formula & symmetry & expt. & method & result \\
\hline
CsGdHgSe3 & Cmcm & a = 4.276, b = 15.877, c = 11.114 Å (153 K, diffraction, on the paper's own axes) & BLYP & unit cell dimension a 4.465 Å; lattice parameter b 16.830 Å; length of lattice vector c 11.530 Å \\
rock-salt PbTe & Fm3̄m & a = 6.46 Å (cubic, 298 K) & optB88-vdW & unit cell dimension a 6.555 Å \\
SnTl₂S₃ & C2/m & - & r2SCAN+rVV10 & unit cell dimension a 22.970 Å; lattice parameter b 3.851 Å; length of lattice vector c 7.376 Å; lattice parameter β 93.69 ° \\
TbPO4 & I41/amd & a = 6.932, c = 6.061 Å (xenotime, single crystal, single-crystal X-ray diffraction) & SCAN & unit cell dimension a 6.896 Å; length of lattice vector c 6.027 Å \\
CaC2-type LuC₂ & I4/mmm & a = 3.563, c = 5.964 Å (CaC2 type, 297 K, neutron diffraction) & PBEsol & unit cell dimension a 3.519 Å; length of lattice vector c 6.001 Å \\
VHoO₄ & I4₁/amd & a = 7.121, c = 6.293 Å (diffraction) & r2SCAN & unit cell dimension a 7.090 Å; length of lattice vector c 6.250 Å \\
AlSb & - & a = 6.14 Å (cubic) & revPBE & unit cell dimension a 6.263 Å \\
berndtite (SnS₂) & P3̄m1 & a = 3.649 Å (powder X-ray diffraction) & HSEsol & unit cell dimension a 3.634 Å; length of lattice vector c 6.216 Å \\
NaH & Fm3̄m & a = 4.872 Å (rocksalt) & RPBE & unit cell dimension a 4.927 Å \\
GaZr₂ & I4/mcm & a = 6.712, c = 5.443 Å (CuAl2 type) & MS2 & unit cell dimension a 6.676 Å; length of lattice vector c 5.404 Å \\
Al₂Y & Fd3̄m & a = 7.843 Å (Cu2Mg type) & vdW-DF2 & unit cell dimension a 7.939 Å \\
hcp Cd & P6₃/mmc & a = 2.97, c = 5.61 Å (hexagonal) & RPBE & unit cell dimension a 3.087 Å; length of lattice vector c 5.895 Å \\